compound & symmetry & system & theory & remark & result & experimental value \\
\hline
wurtzite CdTe & P63mc & -0.8% biaxial strain in the (0001) plane & SevenNet-l3i5+D3(BJ) (machine-learned potential) & - & E$_{strain}$ 0.897 meV per atom; average in-plane normal stress (+ tensile, − compressive) -0.520 GPa & - \\
cubic SbAl$_{3}$N$_{4}$ & P$\bar{4}$3m & - & MACE-MPA-0 (machine-learned potential) & without LO-TO splitting & maximum zone-center phonon frequency (no LO-TO splitting) 485 cm-1 & - \\
tetragonal Sr$_{2}$TiNbO$_{6}$ & P4/mmm & - & GGA-PBE & - & ρ 5.322 g/cm^3; average nearest-neighbour interatomic distance 2.148 angstrom; length of lattice vector a 4.005 angstrom; length of lattice vector c 8.015 angstrom; average nearest-neighbor distance at the 6-coordinate Ti site 2.000 angstrom & - \\
MgLi & R-3m & - & r2SCAN+rVV10 & - & DOS within ~0.2 eV of E$_{F}$ 0.371 states/eV per atom; Fermi-surface average of v$_{F}$ 9.385 10⁵ m/s & - \\
trigonal HfSnPtSe$_{6}$ & P3m1 & - & r²SCAN & doubtful: it includes the strain energy of another functional's geometry & E$_{form}$ -0.79 eV/atom & - \\
orthorhombic ZrSiO$_{4}$ & Cmc2$_{1}$ & - & GGA-PBEsol & - & ρ 2.167 g/cm^3; average nearest-neighbour interatomic distance 1.682 angstrom; length of lattice vector a 5.840 angstrom; unit-cell edge length b 10.12 angstrom; length of lattice vector c 9.511 angstrom; average nearest-neighbor distance at the 4-coordinate Zr site 1.944 angstrom & ZrSiO4 (zircon, I41/amd): density 4.68 g/cm³ (298 K, approximate) \\
Pb3SiGe4 & P-43m & on the lattice of Sn3SiGe4 & GGA-PBE & - & DOS within ~0.2 eV of E$_{F}$ 0.114 states/eV per atom; Hill shear modulus 24.33 GPa; isotropic Young's modulus in the Voigt–Reuss–Hill (VRH) scheme 64.29 GPa; elastic stiffness constant C$_{11}$ 81.41 GPa; elastic stiffness constant C$_{12}$ 49.09 GPa; elastic stiffness constant C$_{44}$ 32.01 GPa & - \\
trigonal WMo$_{3}$S$_{7}$Se & P3m1 & - & rev-vdW-DF2 & doubtful: it includes the strain energy of another functional's geometry & E$_{form}$ -0.97 eV/atom & - \\
NaSb & P63/mmc & started as wurtzite & GGA-PBEsol & - & atomic volume 35.6 Å3/atom & NaSb (P21/c): volume 29.80 Å³/atom (diffraction) \\
Pd3P2S8 & P-3m1 & -1.5% biaxial strain in the (0001) plane, other dimensions held & rev-vdW-DF2 & - & direction-averaged hole mass m$_{h}$ (harmonic mean) 1.089 m₀ & - \\
monoclinic Cd$_{4}$SeTe$_{3}$ & Pm & - & PET-OMat-S (machine-learned potential) & - & total energy with respect to the Cm configuration with 42% unlike-atom pairs -1.472 meV per atom & - \\
cubic ZrCu$_{2}$Al & Fm$\bar{3}$m & same cell size and shape as ZrCu$_{2}$Cd & DFT-LDA & - & DOS within ~0.2 eV of E$_{F}$ 0.348 states/eV per atom; Fermi-surface average of v$_{F}$ 6.691 10⁵ m/s & - \\
Hg4SSe2Te & P3m1 & - & PET-MAD-S 1.6 (machine-learned potential) & - & frequency of the lowest Γ-point optical mode (negative values denote imaginary frequencies) 19.46 cm-1 & - \\
rock salt ErAs & - & - & GGA-PBE & - & DOS within ~0.2 eV of E$_{F}$ 3.583 states/eV per atom; Fermi-surface average of v$_{F}$ 0.733 10⁵ m/s; spin polarization near the Fermi level -90.29 %; highest spin moment of any atom 2.633 μB & - \\
1T-TaSe$_{2}$ & - & +1% (0001) biaxial strain & optB88-vdW & - & DOS within ~0.2 eV of E$_{F}$ 0.628 states/eV per atom; Fermi-surface average of v$_{F}$ 4.364 10⁵ m/s; E$_{strain}$ 2.444 meV per atom; average in-plane normal stress (+ tensile, − compressive) 1.420 GPa & - \\
3C-GeC & - & [111] axis strained uniaxially by +2.4% & PET-OMAD-S (machine-learned potential) & - & atomic volume 12.1 Å3/atom & - \\
monoclinic NbTi$_{3}$O$_{8}$ & C2/m & - & MACE-MPA-0 (machine-learned potential) & - & E$_{form}$ -3.04 eV/atom & - \\
tetragonal CSi$_{9}$ & I$\bar{4}$ & - & GFN1-xTB (tight binding) & doubtful & effective mass of electrons 0.42 m₀ & - \\
SmTe & P63/mmc & started as wurtzite & DFT-LDA & - & E$_{form}$ -1.41 eV/atom & - \\
tetragonal TaSbSe$_{5}$ & I4mm & - & GGA-PBE & - & DOS within ~0.2 eV of E$_{F}$ 0.488 states/eV per atom & - \\
rhombohedral MgZnSSe & R3m & - & MACE-MPA-0 (machine-learned potential) & - & E$_{form}$ -1.05 eV/atom & - \\
Cd5SeTe4 & R3m & - & AM05 & - & effective mass of electrons 0.06 m₀ & - \\
hexagonal GaN & - & -3% (11$\bar{2}$0) biaxial strain & GFN1-xTB (tight binding) & - & frequency of the lowest Γ-point optical mode (negative values denote imaginary frequencies) 92.92 cm-1 & - \\
monoclinic Sn$_{2}$GeSiO$_{8}$ & C2 & -1.5% (001) biaxial strain & MACE-MPA-0+D3(BJ) (machine-learned potential) & - & atomic volume 15.8 Å3/atom & - \\
inverse perovskite Sc$_{3}$InN & - & +1% (001) biaxial strain & GGA-PBE & - & atomic volume 18.1 Å3/atom & unstrained Sc3InN (Pm-3m): volume 17.60 Å³/atom (diffraction) \\
monoclinic PtNi$_{3}$GeSi$_{3}$ & Pm & sheared by +1.5% between the [010] and [100] axes & PET-OMat-S (machine-learned potential) & - & E$_{strain}$ 0.815 meV per atom; shearing stress (τ) 1.339 GPa & - \\
trigonal Cu$_{2}$ClBr & P3m1 & - & GGA-PBEsol & - & bulk modulus K 57 GPa & - \\
cubic Na$_{2}$O & Pn$\bar{3}$m & - & RPBE & - & atomic volume 22.3 Å3/atom & Na2O (Fm-3m): volume 14.25 Å³/atom (diffraction) \\
trigonal TiSnTe & P3m1 & - & WC & - & DOS within ~0.2 eV of E$_{F}$ 0.621 states/eV per atom; Fermi-surface average of v$_{F}$ 4.312 10⁵ m/s & - \\
tetragonal MnGa$_{2}$Se$_{4}$ & I$\bar{4}$2m & - & GGA-PBEsol & - & magnetization M 0.00 μ_B/atom & - \\
tetragonal Sn$_{2}$Si$_{3}$Ge$_{5}$ & I$\bar{4}$m2 & [110] axis strained uniaxially by -2.4% & MS2 & - & E$_{strain}$ 3.892 meV per atom; applied uniaxial stress (σ > 0 for tension) -2.116 GPa & - \\
Sn3ZnO4 & R3m & - & rev-vdW-DF2 & - & length of lattice vector a 3.740 angstrom; length of lattice vector c 33.65 angstrom; ρ 5.931 g/cm^3; average nearest-neighbour interatomic distance 2.153 angstrom; shortest Zn nearest-neighbour distance 2.011 angstrom; longest Zn bond length in the first coordination shell 2.178 angstrom & - \\